Computed values

DFT (PBEsol) run on sillimanite (Al2SiO5) (space group Pnma, no. 62), +2% uniaxial strain parallel to [001] finished: cell length a = 7.630 Å, lattice parameter b = 5.778 Å, lattice constant c = 7.668 Å, crystallographic density D_x = 3.184 g/cm³, average nearest-neighbor distance ⟨d_NN⟩ = 1.689 Å, shortest Si–neighbor distance in the first coordination shell = 1.591 Å [experimental value: Al2SiO5 (Pnma): a = 7.675, b = 5.775, c = 7.486 Å (diffraction, on the paper's own axes); unstrained Al2SiO5 (sillimanite, Pnma): density 3.25 g/cm³ (natural fibrous gem)]
DFT (PBE) run on Ba2ZrTiO6 (space group Pmm2) finished: cell length a = 4.139 Å, lattice parameter b = 8.179 Å, lattice constant c = 4.215 Å, crystallographic density D_x = 5.932 g/cm³, average nearest-neighbor distance ⟨d_NN⟩ = 2.152 Å, shortest Ti–neighbor distance in the first coordination shell = 1.819 Å
r2SCAN meta-GGA run on ordered Sn0.5Ge0.5N (space group Ima2, no. 46), (001) in-plane biaxial strain of -2.25% finished: cell length a = 5.536 Å, lattice parameter b = 7.562 Å, lattice constant c = 5.142 Å, crystallographic density D_x = 6.769 g/cm³, average nearest-neighbor distance ⟨d_NN⟩ = 1.946 Å, shortest Ge–neighbor distance in the first coordination shell = 1.831 Å
DFT (PBE) run on Ga2NP (space group P3m1, no. 156), (0001) in-plane biaxial strain of -2% finished: cell length a = 3.484 Å, lattice constant c = 5.955 Å, crystallographic density D_x = 4.894 g/cm³, average nearest-neighbor distance ⟨d_NN⟩ = 2.075 Å, shortest N–neighbor distance in the first coordination shell = 1.976 Å, longest N–X distance (X = first-shell neighbor) = 2.090 Å
r2SCAN meta-GGA run on ordered Cd0.5Zn0.5Te (space group Cm, no. 8), (001) in-plane biaxial strain of +3% finished: cell length a = 17.07 Å, lattice parameter b = 4.592 Å, lattice constant c = 7.660 Å, crystallographic density D_x = 5.493 g/cm³, average nearest-neighbor distance ⟨d_NN⟩ = 2.723 Å, shortest Cd–neighbor distance in the first coordination shell = 2.837 Å
DFT (PBE) run on Li9Tb2Co3As7 (space group P-6) finished: cell length a = 9.855 Å, lattice constant c = 3.842 Å
DFT (PBEsol) run on Cu2CdSnO4 (space group C2/m, no. 12), (001) in-plane biaxial strain of +2% finished: cell length a = 12.00 Å, lattice parameter b = 3.324 Å, lattice constant c = 5.825 Å, crystallographic density D_x = 6.186 g/cm³, average nearest-neighbor distance ⟨d_NN⟩ = 1.929 Å, shortest O–neighbor distance in the first coordination shell = 1.846 Å
DFT (PBEsol) run on TiTaNbCo9 (space group P4mm, no. 99) finished: cell length a = 3.568 Å, lattice constant c = 10.68 Å, crystallographic density D_x = 10.41 g/cm³, average nearest-neighbor distance ⟨d_NN⟩ = 2.507 Å, shortest Nb–neighbor distance in the first coordination shell = 2.523 Å, longest Nb–X distance (X = first-shell neighbor) = 2.541 Å
DFT (PBE) run on InGaS3 (space group C2/m, no. 12), (100) in-plane biaxial strain of -2% finished: cell length a = 17.77 Å, lattice parameter b = 3.722 Å, lattice constant c = 7.076 Å, crystallographic density D_x = 4.056 g/cm³, average nearest-neighbor distance ⟨d_NN⟩ = 2.353 Å, shortest Ga–neighbor distance in the first coordination shell = 2.289 Å
rev-vdW-DF2 run on W3MoSe7Te (space group P3m1, no. 156), +1% uniaxial strain parallel to [1-100] finished: cell length a = 3.355 Å, lattice constant c = 26.40 Å, crystallographic density D_x = 8.618 g/cm³, average nearest-neighbor distance ⟨d_NN⟩ = 2.561 Å, shortest Se–neighbor distance in the first coordination shell = 2.542 Å, longest Se–X distance (X = first-shell neighbor) = 2.558 Å
DFT (PBE) run on Ga5AlP3As3 (space group Pm, no. 6), (010) in-plane biaxial strain of +3.6% finished: cell length a = 5.816 Å, lattice parameter b = 3.919 Å, lattice constant c = 12.36 Å, crystallographic density D_x = 4.086 g/cm³, average nearest-neighbor distance ⟨d_NN⟩ = 2.451 Å, shortest As–neighbor distance in the first coordination shell = 2.486 Å
r2SCAN meta-GGA run on SnSi7 (space group Amm2) finished: cell length a = 3.940 Å, lattice parameter b = 7.895 Å, lattice constant c = 11.18 Å, crystallographic density D_x = 3.011 g/cm³, average nearest-neighbor distance ⟨d_NN⟩ = 2.381 Å
rev-vdW-DF2 run on orthorhombic GeS (space group Pnma) finished: cell length a = 10.60 Å, lattice parameter b = 3.685 Å, lattice constant c = 4.280 Å, crystallographic density D_x = 4.160 g/cm³, average nearest-neighbor distance ⟨d_NN⟩ = 2.458 Å, minimum distance from Ge to any other atom = 2.458 Å [experimental value: a = 10.494, b = 3.642, c = 4.305 Å (orthorhombic layered, single crystal, 300 K, single-crystal XRD, on the paper's own axes), density 4.24 g/cm³ (single crystal, 298 K)]
r2SCAN meta-GGA run on LaCo2B2 (space group I4/mmm, no. 139) finished: cell length a = 3.583 Å, lattice constant c = 10.26 Å, crystallographic density D_x = 7.023 g/cm³, average nearest-neighbor distance ⟨d_NN⟩ = 2.194 Å, shortest La–neighbor distance in the first coordination shell = 3.068 Å, longest La–X distance (X = first-shell neighbor) = 3.583 Å [experimental value: a = 3.61, c = 10.2 Å (ThCr2Si2 type, polycrystal, powder X-ray diffraction)]
DFT (PBEsol) run on ordered Si2.5Ge0.5N4 (space group Pm, no. 6), +1.5% uniaxial strain parallel to [100] finished: cell length a = 7.812 Å, lattice parameter b = 2.943 Å, lattice constant c = 7.720 Å, crystallographic density D_x = 3.523 g/cm³, average nearest-neighbor distance ⟨d_NN⟩ = 1.750 Å, shortest N–neighbor distance in the first coordination shell = 1.723 Å
DFT (PBEsol) run on Pb2GaVO6 (space group P4/mmm, no. 123) finished: cell length a = 3.863 Å, lattice constant c = 7.791 Å, crystallographic density D_x = 9.012 g/cm³, average nearest-neighbor distance ⟨d_NN⟩ = 2.046 Å